How well do first-principles methods describe Rb2AgNbSe4 (Fddd)?

### Volume
| source | value | notes |
|---|---|---|
| DFT (PBEsol) | 31.21 Å³/atom | calculated |
| PET-OMat-S (machine-learned potential) | 34.35 Å³/atom | calculated |
| DFT (r2SCAN) | 33.05 Å³/atom | calculated |
| DFT (PBE) | 34.31 Å³/atom | calculated |
| r²SCAN+rVV10 | 31.6 Å³/atom | calculated |
| expt. | 32.20 Å³/atom | diffraction |